With r2SCAN+D3(BJ), we obtain for BiBO$_{3}$ (001) (P2$_{1}$/c) (7.9 Å thick) an electron affinity of 2.21 eV.

With DFT-HSE06, we obtain for chalcopyrite AgInS2 (I-42d) a computed largest energy gap near the Fermi level of 1.516 eV and a computed gap between the highest occupied and lowest unoccupied levels of 1.516 eV. In the lab, it shows a band gap of 1.87 eV (300 K).

With DFT-r2SCAN, we obtain for As incorporated on the S sublattice (As$_{\mathrm{S}}$) (4-fold site) in Sc$_{2}$MnS$_{4}$ (C2/m) (1/16 substitution) a cell parameter a of 13.53 Å, a b of 3.688 Å, a unit-cell parameter c of 6.413 Å, an average bond length at the dopant site (4 nearest neighbors) of 2.623 Å and a ΔV/V (per-atom volumes) of -0.076 %.

Calculations on NiPtTe$_{10}$ (C2/m) with SevenNet-l3i5 (machine-learned potential) yield a volume of 29.7 Å^3/atom.

Calculations on Ga incorporated on the In sublattice (Ga$_{\mathrm{In}}$) (site 2 of 2) in ordered In$_{0.4}$Al$_{0.6}$P$_{0.2}$As$_{0.8}$ (R3m) (1/8 substitution) with vdW-DF3-opt1 (remark: doubtful: it includes the strain energy of another functional's geometry) yield a substitution energy of -0.38 eV.

Calculations on a neutral Mg vacancy (next to 12 Mg, 1 Ni and 1 Sr) in SrMg11Ni (C2/m) (52-atom cell, from the pure elements) with DFT-HSE06 (remark: doubtful: it includes the strain energy of another functional's geometry) yield an energy of formation of 0.86 eV.

With DFT-r2SCAN, we obtain for C on the N site (C_{N}) in CaSnN2 (No. 122) (1 in 16) a total spin moment per cell of 1 μB and a highest spin magnetic moment among all atomic sites of 0.557 μB.

With DFT-HSE06, we obtain for Chevrel phase Mo$_{6}$CdS$_{8}$ a density of states within about 0.4 eV of the Fermi energy of 0.400 states/eV per atom.

With r2SCAN+D3(BJ), we obtain for Ta incorporated on the Nb sublattice (Ta$_{\mathrm{Nb}}$) in 3R-NbSe$_{2}$ (8.33% Ta-doped) a cell parameter a of 3.457 Å, a unit-cell parameter c of 19.19 Å, an average bond length at the dopant site (6 nearest neighbors) of 2.580 Å and a ΔV/V (per-atom volumes) of 0.092 %.

With HLE17, we obtain for In$_{2}$GaN$_{3}$ (P31m) (remark: doubtful) an extinction coefficient k at 193 nm of 1.004.

Calculations on C incorporated on the Se sublattice (C$_{\mathrm{Se}}$) (site 1 of 2) in GaSe (P$\bar{6}$m2) (1/16 substitution) with N12-SX yield a computed largest energy gap near the Fermi level of 1.206 eV and a computed gap between the highest occupied and lowest unoccupied levels of 0.811 eV. In the lab, undoped GaSe (P-6m2) shows a band gap of 2.0 eV (300 K).

Calculations on Zn incorporated on the Al sublattice (Zn$_{\mathrm{Al}}$) in Ca$_{2}$Al$_{2}$Se$_{5}$ (P$\bar{3}$m1) (1/8 substitution) with DFT (LDA) (remark: doubtful: the moment doesn't fit the electron count, so bands are partly filled on this k-mesh) yield a total spin moment per cell of 0.555 μB and a highest spin magnetic moment among all atomic sites of 0.162 μB.

With DFT-r2SCAN, we obtain for V$_{2}$Co$_{3}$Ni (C2) (remark: doubtful) a magnetic moment of 0.52 μ_B/atom.

With DFT-PBEsol, we obtain for Lu$_{4}$Te$_{3}$O$_{4}$ (C2/m) a refractive index n (λ = 193 nm) of 2.219 and an extinction coefficient k at 193 nm of 1.780.

Calculations on Pd incorporated on the Sn sublattice (Pd$_{\mathrm{Sn}}$) in Cu$_{2}$ZnSnS$_{4}$ (I$\bar{4}$2m) (1/4 substitution) with DFT-r2SCAN yield a cell parameter a of 5.414 Å, a unit-cell parameter c of 10.64 Å, an average bond length at the dopant site (4 nearest neighbors) of 2.345 Å and a ΔV/V (per-atom volumes) of -1.672 %.

With MACE-MPA-0 (machine-learned potential), we obtain for Mg$_{7}$Zn$_{2}$Al$_{2}$ (010) (C2/m) (8.2 Å thick) a γ$_{surf}$ of 0.74 J/m^2.

With DFT-HSE06, we obtain for BeTlBr$_{3}$ (001) (C2/m) (5.4 Å thick) a computed minimum direct band gap of 4.931 eV.

With BEEF-vdW, we obtain for CsCl2 (I4/mmm) a computed largest energy gap near the Fermi level of 2.934 eV and a computed gap between the highest occupied and lowest unoccupied levels of 2.934 eV.

With DFT-HSE06, we obtain for HfTa$_{4}$Si$_{3}$ (101) (I4/mcm) (4.5 Å thick) a density of states within about 0.2 eV of the Fermi energy of 0.393 states/eV per atom.

Calculations on MgZr$_{2}$Ir$_{3}$ (110) (P4/mmm) (9.3 Å thick) with DFT-HSE06 (remark: doubtful: it includes the strain energy of another functional's geometry) yield a γ$_{surf}$ of 1.63 J/m^2.

Calculations on Cs$_{2}$SrSn$_{2}$S$_{4}$ (C2/m) with DFT (LDA) yield a volume of 29.9 Å^3/atom.

With AM05, we obtain for N substituting for C (next to 4 Sn) in GeSiCSn (Pmm2) (1 in 8) a density of states within about 0.4 eV of the Fermi energy of 0.214 states/eV per atom.

With DFT-HSE06, we obtain for Cu$_{2}$O (P4$_{3}$2$_{1}$2) (remark: doubtful: it includes the strain energy of another functional's geometry) a formation enthalpy of -0.35 eV atom⁻¹. Experimentally, Cu2O (cubic, Pn-3m) has a formation enthalpy of -171 kJ/mol, or -0.591 eV/atom.

With DFT-PBEsol, we obtain for Si substituting for Al (site 2 of 4) in Ga2Al4AsSb5 (P3m1) (1 in 16) a substitution energy of 1.19 eV.